Calculated properties

compound & space group & system & method & remark & result & lab value \\
\hline
Co$_3$Ru$_2$ & - & (001)-oriented film, about 13 Å thick ({110} on the underlying cubic axes), with Ir for the outermost Ru & hybrid DFT (HSE06) & - & density of states within about 0.2 eV of the Fermi level 0.484 states/eV per atom; spin polarisation near the Fermi level -27.64 %; largest spin moment on one atom 2.290 μB & - \\
Ga$_3$AgCa$_2$Ge$_4$ & P$\bar{4}$m2 & - & DFT-PBEsol & - & lattice constant a 4.500 Å; lattice constant c 10.08 Å & - \\
HfCu4Zn4 & I4/mmm & - & hybrid DFT (HSE06) & - & density of states within about 0.4 eV of the Fermi level 0.268 states/eV per atom & - \\
PtBa$_2$As$_2$(010) & C2/m & 4.3 Å film & WC & - & electron affinity 1.67 eV & - \\
Rb$_2$TeBr$_4$I$_2$ & I4/m & neutral V$_\text{I}$, 36-atom cell, from the pure elements & DFT (LDA) & doubtful: it includes the strain energy of another functional's geometry & defect formation energy 1.72 eV & - \\
GaCr$_2$Ti$_2$S$_8$ & Imm2 & neutral Ga$_\text{Cr}$, 26-atom cell, from the pure elements & r2SCAN+rVV10 & doubtful: it includes the strain energy of another functional's geometry & defect formation energy 1.15 eV & - \\
ZnAuNi$_2$(100) & Pmmn & 8.5 Å film & DFT-PBEsol & doubtful: the cells may differ in a second way, such as a distortion that only some of them made, so their differences needn't come from the stated change & work function 5.08 eV & - \\
triclinic Cd6Zn4SeSTe8 & P1 & - & DFT-PBEsol & - & mean distance from S to its 4 nearest neighbours 2.509 Å & - \\
Ga$_4$In$_2$As$_3$Sb$_3$ & P31m & Sn$_\text{As}$, 1 in 9 & DFT (r2SCAN) & - & lattice constant a 7.412 Å; lattice constant c 7.053 Å; mean distance from the doped site to its 4 nearest neighbours 2.667 Å; change in volume per atom 1.076 % & - \\
AlCoNb & Amm2 & neutral Co$_\text{Nb}$ (next to 5 Al, 7 Co and 4 Nb), 36-atom cell & hybrid DFT (HSE06) & - & density of states within about 0.4 eV of the Fermi level 0.340 states/eV per atom; spin polarisation near the Fermi level -4.55 %; net spin moment of the cell 23.13 μB; largest spin moment on one atom 1.987 μB & - \\
CuRh$_2$Zr & P4/mmm & Zn$_\text{Cu}$, 1 in 8 & DFT (r2SCAN) & - & lattice constant a 4.037 Å; lattice constant c 3.634 Å; mean distance from the doped site to its 12 nearest neighbours 2.776 Å; change in volume per atom 0.337 % & - \\
Fe3B4 & Immm & (010) surface, 5.9 Å film & hybrid DFT (HSE06) & - & net moment 0.88 μB per atom & - \\
CuNi$_2$Ru$_2$ & I4/mmm & - & PET-OMat-S (machine-learned potential) & - & shear modulus (Hill average) 110.0 GPa; Young's modulus (Hill average) 281.6 GPa; elastic constant C11 395.8 GPa; elastic constant C12 97.23 GPa; elastic constant C13 168.4 GPa; elastic constant C33 270.8 GPa & - \\
W2Ir9Pt & P4/mmm & neutral Ir vacancy (site 4 of 4), 48-atom cell, from the pure elements & PET-OMat-S (machine-learned potential) & - & defect formation energy 2.19 eV & - \\
DyAsO$_4$ & I4$_1$/amd & - & MACE-MPA-0 (machine-learned potential) & - & volume 13.6 Å³ per atom & volume = 13.10 Å³/atom (diffraction) \\
Pt3Ni5Ge5Si3 & Cm & neutral Ge vacancy (site 2 of 4), 32-atom cell & DFT-PBEsol & doubtful: the average over energy may be far from the value at the Fermi level itself, and can even change the other way & density of states within about 0.4 eV of the Fermi level 0.332 states/eV per atom & - \\
IrCo2Ni & P-6m2 & (11-20) surface, 6.5 Å film & DFT-PBEsol & - & net moment 1.17 μB per atom & - \\
PtN$_2$ & Pa$\bar{3}$ & Br$_\text{Pt}$, 1 in 8 & r2SCAN-L & - & calculated gap between filled and empty levels 0.000 eV & - \\
MgZrTa2O8 & P2 & P substituting for O (site 2 of 4), 1 in 16 & hybrid DFT (HSE06) & - & calculated widest gap near the Fermi level 1.475 eV; calculated gap between filled and empty levels 1.475 eV; net spin moment of the cell 1 μB & - \\
SnCdK$_2$ & Cmcm & neutral V$_\text{Cd}$, 32-atom cell, from the pure elements & GAM & doubtful: it includes the strain energy of another functional's geometry & defect formation energy 0.74 eV & - \\
Zn$_4$La$_3$Mg(10$\bar{1}$0) & R$\bar{3}$m & 7.3 Å film & DFT (r2SCAN) & - & work function 3.04 eV & - \\
InAu$_2$SbBi$_2$ & Cm & - & DFT-PBEsol & - & lattice constant a 8.248 Å; lattice constant b 4.736 Å; lattice constant c 8.542 Å; density 11.01 g/cm³; mean distance to the nearest neighbour 2.897 Å; mean distance from In to its 4 nearest neighbours 2.860 Å & - \\
Sr2PtZn & Amm2 & Hg substituting for Zn, 1 in 6 & OFR2 & - & density of states within about 0.4 eV of the Fermi level 0.557 states/eV per atom & - \\
ZnZr$_2$N(100) & Cmcm & 8.1 Å film & DFT (r2SCAN) & - & density of states within about 0.2 eV of the Fermi level 0.639 states/eV per atom & - \\